First-principles data

trigonal GeSi4C(11-20) slab in P3m1, 5.4-Å-thick slab; PBEsol; workfunction: 4.64 eV
PtPdGe2 in Pmc21, (010) surface, 6.2 Å film; r2SCAN; workfunction: 4.87 eV
FeB-type TiSi(010) slab, 9.1-Å-thick slab; LDA; workfunction: 4.17 eV
orthorhombic SbVTe4(100) slab in Pmn21, 7.2-Å-thick slab; PW91; workfunction: 4.68 eV
orthorhombic WMo2Si6(001) slab in C222, 19.9-Å-thick slab; RPBE; workfunction: 4.22 eV
Sr2CuO4 in I4/mmm, (001) surface, 12.1 Å film; r2SCAN; workfunction: 3.89 eV
C40 NbSi2 in P6222, (0001) surface, 6.6 Å film; PBEsol; workfunction: 4.14 eV [lab value: NbSi2 (P6222): work function 4.34 eV]
L12 Fe3Pt in Pm-3m, (111) surface, 4.3 Å film; PBE; workfunction: 4.76 eV
fluorite-type NiSi2(111) slab, 15.6-Å-thick slab; PBE; workfunction: 4.53 eV [lab value: NiSi2 (Fm-3m): work function 5.03 eV]
tetragonal TiCoCuAl(110) slab in P4mm, 5.9-Å-thick slab; RPBE; workfunction: 3.75 eV
monoclinic Zr3TaSe8 in P2/m, free-standing 2D crystal, 1 layer thick; optB88-vdW; workfunction: 5.29 eV
rhombohedral GeSe in R3m, free-standing 2D crystal, 3-layer slab; r²SCAN+rVV10 (remark: doubtful); workfunction: 5.28 eV [lab value: GeSe (Pnma): work function 5.27 eV (photoemission)]
SiAl2 in P-3m1, (10-10) surface, 22.2 Å film; r2SCAN; workfunction: 4.26 eV
monoclinic Y2Al3As2(001) slab in C2/m, 21.0-Å-thick slab; LDA; workfunction: 3.88 eV
FeB-type HfSi(100) slab, 10.2-Å-thick slab; r²SCAN+rVV10; workfunction: 2.77 eV
tetragonal AgCuIn4(100) slab in I422, 10.3-Å-thick slab; r2SCAN; workfunction: 3.99 eV
orthorhombic TiGaSb(100) slab in Fdd2, 3.9-Å-thick slab; PBEsol; workfunction: 4.50 eV
MgAg3, (111)-oriented film, approximately 7 Å thick, with Cd on the outermost Mg sites; LDA; workfunction: 4.62 eV
orthorhombic VTaO4(100) slab in Cmmm, 13.2-Å-thick slab; LDA; workfunction: 4.70 eV
trigonal In2GaSeS3 in P3m1, free-standing 2D crystal, 2-layer slab; r²SCAN+rVV10 (remark: doubtful); workfunction: 3.83 eV
beta-MoSi2(0001) slab, 13.1-Å-thick slab; HSE06; workfunction: 4.10 eV [lab value: MoSi2 (I4/mmm): work function 4.73 eV]
orthorhombic TiTaO4(010) slab in Cmmm, 6.7-Å-thick slab; r²SCAN+rVV10; workfunction: 3.90 eV
orthorhombic HfTaNbC3(010) slab in Imm2, 6.7-Å-thick slab; r2SCAN; workfunction: 3.26 eV
TaGe2, (0001)-oriented film, ca. 9 Å thick; r2SCAN; workfunction: 4.42 eV
monoclinic PtCu5(100) slab in C2/m, 15.7-Å-thick slab; AM05; workfunction: 4.36 eV
orthorhombic MnFeNi2(110) slab in Pmmm, 8.1-Å-thick slab; PBEsol (remark: not the ground state); workfunction: 4.84 eV
LaRuSi3 in I4mm, (100) surface, 6.4 Å film; rev-vdW-DF2; workfunction: 4.21 eV
Td-TaIrTe4, free-standing 2D crystal, 2-layer slab; PBE+D3(BJ); workfunction: 4.32 eV
tetrataenite (NiFe), (101) surface, 10.1-Å-thick slab; PBEsol; workfunction: 5.04 eV
NiZnAl4 in I422, (100) surface, 6.0 Å film; PBEsol; workfunction: 4.39 eV
MoVS4, free-standing 2D crystal; r2SCAN; workfunction: 6.12 eV
monoclinic AgCuO2(010) slab in C2/m, 4.2-Å-thick slab; PBE; workfunction: 5.19 eV